First-principles data

PET-OMat-S (machine-learned potential) gives BeCdSSe (P3m1, No. 156) a bulk modulus B_0 of 57 GPa.
LDA predicts that fluorite-type In2Pt has a V/N of 21.2 A^3/atom. In the lab, it shows a volume of 21.37 Å³/atom (diffraction).
PBE gives BPSe4 (I-4, No. 82) a lowest q = 0 optical phonon frequency ν_opt (minus sign if imaginary) of 69.56 cm^-1.
PET-OMAD-S (machine-learned potential) predicts that AsIn3Sb2 (P3m1, No. 156) has a V/N of 32.4 A^3/atom.
PET-MAD-S 1.6 (machine-learned potential) gives WMoGeSi (P3m1) (remark: without LO-TO splitting) a highest phonon wavenumber at q = 0 (without LO–TO splitting) of 449 cm^-1.
PBEsol predicts that C3HfZr2 (I4/mmm, No. 139) (same cell size and shape as HfTa2C3) has an electronic DOS in a window of about ±0.2 eV centered on the Fermi energy of 0.129 states/eV per atom.
r²SCAN predicts that body-centered cubic Ta (-1.5% (001) biaxial strain) has an electronic DOS in a window of about ±0.2 eV centered on the Fermi energy of 1.245 states/eV per atom, a mean carrier speed at the Fermi energy of 6.230 10⁵ m/s, a Drude ħω_p (rms average over x, y and z) of 8.942 eV, a ħω_p,ab of 9.052 eV, a Drude ħω_p (c-axis component) of 8.719 eV and an orientation-averaged ρλ product of 4.305 10⁻¹⁶ Ω m². When unstrained Ta (Im-3m) is measured, the plasma energy is 7.2 eV (295 K, Drude fit) and the plasma energy is 6.2 eV.
PBEsol gives C15 Pt2La (Fd-3m) a V/N of 19.3 A^3/atom. In experiments on it, the volume is 19.63 Å³/atom (diffraction).
PET-OMAD-S (machine-learned potential) predicts that A-type O3Y2 (remark: without LO-TO splitting) has a highest phonon wavenumber at q = 0 (without LO–TO splitting) of 498 cm^-1. Experiment gives O3Y2 (Ia-3) a highest zone-centre phonon of 592 cm⁻¹ (powder, Raman).
PBEsol gives B2CLaRh2 (I4/mmm, No. 139) an intrinsic resistivity at 300 K of 17.0 μΩ·cm.
PBEsol gives Mo3Ti (Pm-3n, No. 223) (remark: without LO-TO splitting) a highest phonon wavenumber at q = 0 (without LO–TO splitting) of 288 cm^-1.
r²SCAN gives Pt2Si (I4/mmm, No. 139) (+1.5% (001) biaxial strain) a calculated bandgap of 0.00 eV.